Computed values

| Crystal | Space group | System | Functional | Average volume per atom [Å³ per atom] | lab value |
|---|---|---|---|---|---|
| TiVGaC | P-3m1 | - | r²SCAN | 12.7 | - |
| CuPN2 | I-42d | no spin | r²SCAN | 9.6 | - |
| Sc17TiMo3O36 | P1 | - | r²SCAN | 11.2 | - |
| Y15NiSe16S16 | P1 | - | r²SCAN | 24.5 | - |
| CsY3Cu2Te6 | C2/m | - | r2SCAN+rVV10 | 32.3 | - |
| tetragonal spinel copper manganite | - | - | r²SCAN | 10.2 | CuMn2O4 (Fd-3m): volume 10.25 Å³/atom (diffraction) |
| Hf15ReO32 | P1 | - | r²SCAN | 11.2 | - |
| CsNbB2O6 | Pmn21 | - | HSE06+D3 | 14.4 | volume 14.58 Å³/atom (diffraction) |
| Zr2Ir3In2 | R-3m | - | r²SCAN | 19.1 | - |
| BaCdSiSe4 | Ama2 | - | HSE06 | 30.1 | - |
| CrSiTe3 (chromium silicon telluride) | R-3 | - | r²SCAN | 29.4 | - |
| TbCoO3 | Pnma | - | r2SCAN+rVV10 | 10.2 | volume 10.42 Å³/atom (diffraction) |
| AgAsF6 (silver hexafluoroarsenate) | Fm-3m | - | r2SCAN+rVV10 | 17.8 | - |
| K2Si4O9 (potassium tetrasilicate) | P63/m | - | HSE06 | 12.1 | volume 12.00 Å³/atom (diffraction) |
| Ga8V7SbO24 | C2/m | - | r2SCAN+U | 10.6 | - |
| Tb2SnTe | I41/amd | - | HSE06 | 29.9 | - |
| Lu16V15SbO64 | I-4m2 | - | r²SCAN | 12.8 | - |
| Ti5Co6Cu | P-3m1 | - | r²SCAN | 12.8 | - |
| Na2Pb3S4 | R-3m | - | r2SCAN+rVV10 | 25.0 | - |
| holmium orthoferrite perovskite | - | - | r2SCAN+U | 11.2 | volume 11.22 Å³/atom (diffraction) |
| Mg3Ir3Si8 | F-43m | - | r²SCAN | 16.2 | - |
| HfIrGa | Pnma | - | r²SCAN | 16.9 | - |
| Mn5Co3 | Im-3m | - | r²SCAN | 12.2 | - |
| BaRh5As3 | Cmcm | - | r²SCAN | 17.8 | - |